Q: What does PBEsol give for K2PtAs2 [Cmcm]?
A: The volume is 27.3 Å³ per atom.

Q: What does PBE0+SOC give for RbCdAsBr3Cl3 [P1]?
A: The volume is 34.2 Å³ per atom.

Task: estimate the r2SCAN result for TiV3 [Fm-3m].
Answer: volume 14.1 Å³ per atom

Q: What does LDA give for orthorhombic-II ZrO2?
A: The volume is 9.7 Å³ per atom.
When ZrO2 (P21/c) is measured, the volume is 11.73 Å³/atom (298 K, diffraction).

Task: estimate the HSE06 result for Tl2PdCl3Br [Amm2].
Answer: volume 33.3 Å³ per atom

Q: What does r2SCANh give for BaB2ZrO6 [R-3]?
A: The volume is 13.1 Å³ per atom.
When BaB2ZrO6 (R3c) is measured, the volume is 13.07 Å³/atom (diffraction).

Task: estimate the PET-MAD-S 1.6 (machine-learned potential) result for Ti3Sn [Pm-3m].
Answer: volume 18.0 Å³ per atom

Task: estimate the HSEsol+SOC result for Rh4Sn3Pb5 [P-43m] (uniaxial strain ∥ [110]: -1.2%).
Answer: volume 21.9 Å³ per atom

Task: estimate the HSE06 result for MgCeSn [I4/mmm] (+3% biaxial strain in the (100) plane).
Answer: volume 29.2 Å³ per atom

Q: What does PBEsol give for vacancy-ordered double perovskite Rb2SnBr6 ((001) plane strained biaxially by +2.25%)?
A: The volume is 34.0 Å³ per atom.

Q: What does PBEsol give for HfTi3C2N2 [Pmmm]?
A: The volume is 10.2 Å³ per atom.

Task: estimate the r2SCAN result for ScAl3 [R-3m].
Answer: volume 17.1 Å³ per atom

Q: What does MACE-MPA-0 (machine-learned potential) give for Ta2CSi [Pmn21]?
A: The volume is 14.1 Å³ per atom.

Q: What does PBEsol give for ZnAl2SnN4 [I-4]?
A: The volume is 11.8 Å³ per atom.

Task: estimate the r2SCAN+D3(BJ) result for TiCuB [Cmcm] (-1.5% biaxial strain in the (001) plane).
Answer: volume 10.4 Å³ per atom

Q: What does r2SCAN give for Mg2ZnO3 [I4/mmm] (at 16 GPa)?
A: The volume is 8.7 Å³ per atom.